{"formula": "IrSi", "sg": "Pnma", "case": "(102) surface, outer planes as cut: Ir/Si/Ir/Si at depths of 0.0/0.6/0.9/1.0 Å, axes: 5.6 × 3.3 × 6.3 Å", "xc": "r²SCAN+rVV10//rev-vdW-DF2", "remark": "not checked against measurements", "work function φ [eV]": 5.15, "measured": "IrSi (Pnma): work function = 5.08 eV (photoemission in UHV)"}
{"formula": "o-Hf0.5Zr0.5O2(100)/a-SiO2 heterostructure", "case": "O atom (bonded to 2 Si at 1.60 to 1.61 Å with an angle of 131°; 4.4 Å from the defect's centre; 2.0 Å into the amorphous SiO2 from the interface) at an O vacancy (charge +2; 0.7 Å into the amorphous SiO2 from the interface) in a stack", "xc": "PBEsol ΔSCF on HSE06 geometries", "remark": "atoms' shifts narrowly missed their lab check; one small model of the interface; the alloy is an ordered stand-in; atoms move off their sites; includes this model's interface dipole; not converged with the cell's size", "core-level O 1s binding-energy shift (relative to the mean line inside the orthorhombic Hf0.5Zr0.5O2 without the defect) [eV]": 1.51, "initial-state part of the O 1s shift (relative to the mean line inside the orthorhombic Hf0.5Zr0.5O2 without the defect) [eV]": 0.02}
{"formula": "Pt adatom on freestanding h-BN monolayer with one missing hexagonal ring (six atoms)", "xc": "HSE06+rVV10 on r²SCAN+rVV10 geometries", "remark": "the same calculation in r2SCAN+rVV10 missed its lab check", "binding strength at the deepest site, measured from the isolated atom (positive if bound) [eV]": 6.95, "energy at the most stable site relative to an adatom on the pristine sheet [eV]": -5.40}
{"formula": "AlEt3 adsorbed on α-cristobalite SiO2(101) with 4.9 Si-CH3 per nm²", "case": "adsorbed without dissociation, 0.61/nm²", "xc": "rev-vdW-DF2//r²SCAN+rVV10", "remark": "not checked against measurements; counts from the monomer, though the vapour can be largely dimers", "adsorbate binding energy E_b (more negative = stronger binding) [eV]": -0.54}
{"formula": "reaction of adsorbed Al(CH3)2 with adsorbed MoF6 to form adsorbed Al(CH3)2F and MoF5 on Mo(110)", "xc": "optB88-vdW//rev-vdW-DF2", "remark": "this method puts whole depositions too far uphill; an adsorbed state has a lower form, perhaps behind a barrier; a pose with a barely broken bond is lower", "energy of reaction with all species adsorbed separately [eV]": -2.25}
{"formula": "gaseous WPhF4", "case": "name: tetrafluoro(phenyl)tungsten", "xc": "ωB97M-V//ωB97X-D3(BJ)", "remark": "not checked against measurements", "adiabatic electron affinity [eV]": 2.17}
{"formula": "orthorhombic Hf0.5Zr0.5O2 capacitor with W(001) electrodes", "case": "W atom (bonded to 13 W at 2.59 to 3.26 Å; 1.4 Å into the electrode from the electrode's outer plane that the polarization points towards) in a stack", "xc": "r2SCAN", "remark": "one small model of the interface", "net atomic charge of W from Bader analysis of the ground state [e]": 0.01}
{"formula": "hydroxylated m-ZrO2(-111), bridging OH coverage 4.5 nm⁻²", "case": "tricarbonyl(1,3-cyclohexadiene)ruthenium adsorbed, slab cell with a surface area of 1.33 nm²", "xc": "ωB97M-V//r²SCAN+rVV10", "remark": "not checked against measurements", "E_ads of the molecule (negative = bound) [eV]": -0.91}
{"formula": "heavily Ta-doped ZnO (P6₃mc) at a doping level of 8.8×10²⁰ cm⁻³ (2.08% of Zn replaced)", "case": "periodically repeated neutral impurity with 3m point symmetry, at the pure host's r2SCAN lattice constants, SOC not included", "xc": "TASK on r²SCAN geometries", "remark": "not checked against measurements", "penetration of the Fermi level into the conduction band [eV]": 0.570}
{"formula": "monoclinic hafnium(IV) oxide", "case": "(H(i)–F(O)) defect complex, most stable configuration of each charge state", "xc": "HSE06", "remark": "its two charges lie on unlike sites or axes; not checked against measurements", "Fermi level above E_V at which the stable charge state changes between 0 and -2, for a hydrostatic volume change of -1.5% [eV]": 5.585, "Fermi level above E_V at which the stable charge state changes between 0 and -2, for a hydrostatic volume change of +1.5% [eV]": 5.502, "CTL (0/-2) referenced to the valence band edge, +2% in-plane biaxial strain on (001) [eV]": 5.388, "CTL (0/-2) referenced to the valence band edge at -1% strain, uniaxial loading along [100] [eV]": 5.583, "CTL (0/-2) referenced to the valence band edge at +1% strain, uniaxial loading along [100] [eV]": 5.484}
{"formula": "gas-phase reaction CH2CHCHCCCH2 → CH2CHCCCCH + H2", "xc": "transition-state theory on CCSD(T)//PBE0-D3(BJ) with Lindemann falloff", "remark": "the same calculation in ωB97M-V missed its lab check on main-group rates", "lg(k/s⁻¹) at 300 °C in 100 Pa of N2": -17.7}
{"formula": "hafnium zirconate", "sg": "Pc", "case": "N(i), chemically ordered alloy, most stable configuration at every charge state", "xc": "HSE06", "remark": "the same atoms are lower as another defect; not checked against measurements", "lowest of the three principal elastic dipole components, charge -3, Fermi level pinned to the VBM (positive = lattice dilation) [eV]": 7.4, "median eigenvalue of P_ij for q = -3 and E_F = E_v (positive = lattice expansion) [eV]": 17.2, "elastic dipole tensor, max. principal value (q = -3, E_F at VBM, > 0 for expansion) [eV]": 26.0}
{"formula": "bare (0001) face of ruthenium", "case": "reaction Ta(NMe2)5 → C10H29N5Ta* + H* (by C-H scission; Ta(NMe2)5 = pentakis(dimethylamido)tantalum) at a full inhibitor layer of butanethiol (bound by BuSH → C4H9S* + ½ H2; 5.7 per nm²), less one molecule per cell,, 1.57 nm² surface unit cell, gas-phase pressure of 10 Pa", "xc": "transition-state theory on rev-vdW-DF2//r²SCAN+rVV10", "remark": "not checked against measurements; from a constrained structure, not a true saddle; with estimated vibrations", "Arrhenius activation energy of the reaction from the adsorbed state at 250 °C [eV]": 4.50, "log10 k_fwd (k_fwd in s⁻¹, adsorbed reactant) at 250 °C": -33.8, "log10 of the reaction probability at 250 °C": -48.6}
{"formula": "bare amorphous Al2O3 substrate", "case": "tetrakis(ethylmethylamido)hafnium adsorbed, slab cell with a surface area of 1.11 nm²", "xc": "r²SCAN+rVV10", "remark": "crowded by its periodic images; includes a rearrangement of the surface; one patch of a glass that a learned potential made", "difference in cell dipole moment, after minus before adsorption (positive if its positive end points outward) [e Å]": 1.07, "zero-point correction to the adsorption energy, ΔE_ZPE [eV]": 0.20, "harmonic adsorption entropy at 250 °C and 1 bar [J/(mol K)]": -316}
{"formula": "Al7InN8", "sg": "Cm", "case": "Na(Al), ordered alloy, Wyckoff position 2a, coordinated by 4 N at an average distance of 1.91 Å", "xc": "r²SCAN with HSE06 band edges + a polaron self-interaction correction", "remark": "such peaks were too low in GaN", "photoluminescence peak energy for radiative recombination of a conduction-band electron with the defect in charge state -1 [eV]": 1.88}
{"formula": "the aqueous half-reaction [CrO2F3]⁻ + H2O + 3 H⁺ + 3 e⁻ ⇌ [CrF3(OH)(H2O)2]⁻", "xc": "r²SCAN-D4/SMD//B3LYP-D4 with 12 explicit outer waters", "remark": "the method's mean absolute error on like measurements is 0.30 V", "E° vs SHE [V]": 1.29}